Calculated properties

Mn₂TiO₆ (C2/m) was studied in r²SCAN+U, where its maximum on-site magnetic moment equals 2.66 μ_B, its saturation magnetic polarisation Js equals 0.00 T and its energy gain of the FM state over the most stable alternative spin configuration equals -3 meV per magnetic atom.
Within r2SCAN meta-GGA, Fe₂Rh₃Sn (Cmmm) is found to have a maximum on-site magnetic moment of 3.41 μ_B, a saturation magnetic polarisation Js of 0.00 T, an absolute DOS spin polarization at EF of 0.00 % and an energy gain of the FM state over the most stable alternative spin configuration of -9 meV per magnetic atom.
Ag₂CuO₄ (P2₁/c) was studied in r²SCAN+U, where its maximum on-site magnetic moment equals 0.62 μ_B, its saturation magnetic polarisation Js equals 0.00 T and its energy gain of the FM state over the most stable alternative spin configuration equals -21.6 meV per magnetic atom.
Within r²SCAN+U, FeCrRhO₄ (Imma) is found to have a maximum on-site magnetic moment of 3.32 μ_B, a saturation magnetic polarisation Js of 0.15 T and an energy gain of the FM state over the most stable alternative spin configuration of -26 meV per magnetic atom.
CuNi₈F₂₄ (Pmmm) was studied in r2SCAN meta-GGA, where its maximum on-site magnetic moment equals 1.14 μ_B, its saturation magnetic polarisation Js equals 0.28 T, its absolute DOS spin polarization at EF equals 100 % and its energy gain of the FM state over the most stable alternative spin configuration equals -5 meV per magnetic atom.
GdTiMoO₆ (P2₁2₁2₁) was studied in r²SCAN+U (remark: the magnetic order is undecided), where its maximum on-site magnetic moment equals 6.87 μ_B, its saturation magnetic polarisation Js equals 0.00 T and its energy gain of the FM state over the most stable alternative spin configuration equals -1 meV per magnetic atom.
Within SCAN, TiRuO₄ (Cmmm) is found to have a maximum on-site magnetic moment of 1.03 μ_B, a saturation magnetic polarisation Js of 0.00 T and an energy gain of the FM state over the most stable alternative spin configuration of -96 meV per magnetic atom.
MgNi₃O₄ (Pm3̄m) was studied in r²SCAN+U, where its maximum on-site magnetic moment equals 1.65 μ_B, its saturation magnetic polarisation Js equals 0.00 T and its energy gain of the FM state over the most stable alternative spin configuration equals -119 meV per magnetic atom.
Within r²SCAN+U, ZnMn3Al8O16 (P-4m2) (remark: the magnetic order is undecided) is found to have a maximum on-site magnetic moment of 4.02 μ_B, a saturation magnetic polarisation Js of 0.21 T and an energy gain of the FM state over the most stable alternative spin configuration of -19 meV per magnetic atom.
La₃Cu₂GaO₉ (P3̄c1) was studied in r²SCAN+U, where its maximum on-site magnetic moment equals 0.88 μ_B and its saturation magnetic polarisation Js equals 0.00 T.
Ca2CuO3 (Immm) was studied in r²SCAN+U, where its maximum on-site magnetic moment equals 0.55 μ_B, its saturation magnetic polarisation Js equals 0.00 T and its energy gain of the FM state over the most stable alternative spin configuration equals -177 meV per magnetic atom. Measurements on Ca2CuO3 (Immm) find an ordered moment of 0.09 μB (quasi one-dimensional corner-sharing Cu-O chain structure, single crystal, for Cu, zero-field muon spin relaxation).
Zn₇CoTe₈ (Pmm2) was studied in r²SCAN+rVV10, where its maximum on-site magnetic moment equals 2.28 μ_B, its saturation magnetic polarisation Js equals 0.00 T and its energy gain of the FM state over the most stable alternative spin configuration equals -79 meV per magnetic atom.